| crystal | space group | system | theory | remark | computed lowest direct band-gap energy E$_{dir}$ [eV] | observed |
|---|---|---|---|---|---|---|
| monoclinic ordered In$_{0.25}$Ga$_{0.75}$P | Cm | (010) face, film thickness 9.8 Å | PBE0@PBE | - | 2.766 | - |
| MgF2 | Pa-3 | (001) surface, 7.5 Å film | PBE | - | 5.401 | bulk MgF2 (P42/mnm): band gap = 12.0 eV |
| monoclinic ordered Ge$_{0.25}$Si$_{0.75}$ | P2/m | - | PBE0@PBE | - | 1.517 | - |
| rhombohedral ordered AlAs$_{0.8}$Sb$_{0.2}$ | R3m | (11-20) face, film thickness 6.1 Å | HSE06 | doubtful: the step to a band edge, which was taken from another method's bands, may not hold here | 0.632 | - |
| zinc-blende indium monophosphide | F-43m | (110) face, film thickness 12.5 Å | PBE+D3(BJ) | - | 1.171 | bulk InP (F-43m): band gap = 1.34 eV (298 K) |
| rock-salt AgBr | Fm-3m | (001) surface, 5.8 Å film | LDA | - | 1.861 | bulk AgBr (phase not stated): smallest direct gap = 4.44 eV (4.2 K, exciton peak plus binding energy, optical absorption) |
| monoclinic Hf$_{3}$S$_{5}$Se | Cm | free-standing 2D crystal, 1 monolayer | HSE06@PBE | - | 2.035 | bulk Hf3S5Se (alloy, P-3m1): band gap = 1.73 eV (300 K, optical absorption edge) |
| tetragonal BaCuTeF | P4/nmm | (100) face, film thickness 6.5 Å | LDA | - | 1.076 | bulk BaCuTeF (P4/nmm): band gap = 2.3 eV (298 K, bulk) |
| tetragonal lanthanum copper oxyselenide | P4/nmm | (100) face, film thickness 4.0 Å | HSE03 | - | 1.901 | bulk LaCuOSe (P4/nmm): band gap = 2.8 eV (direct) |
| rhombohedral copper indium oxide | R3m | (11-20) face, film thickness 3.5 Å | PBE | - | 0.994 | - |
| CaZnF4 | I41/a | - | HSE06@PBE | - | 7.460 | - |
| orthorhombic ordered Ga$_{0.5}$Al$_{0.5}$N | Pmn2$_{1}$ | (100) face, film thickness 4.8 Å | LDA | - | 1.521 | - |
| tetragonal tantalum monoarsenide | I4$_{1}$md | (100) face, film thickness 3.5 Å | HSE06 | doubtful: the step to a band edge, which was taken from another method's bands, may not hold here | 0.458 | - |
| CsKF2 | P4/mmm | (110) surface, 8.6 Å film | WC | - | 4.741 | - |
| cotunnite-type calcium dihydride | Pnma | (010) face, film thickness 8.9 Å | HSE06@PBE | - | 4.333 | - |
| trigonal In$_{3}$PAs$_{2}$ | P3m1 | (11-20) face, film thickness 8.5 Å | HSE06 | - | 1.691 | bulk In3PAs2 (alloy, F-43m): band gap = 0.7 eV (0 K, transmission edge and photoluminescence) |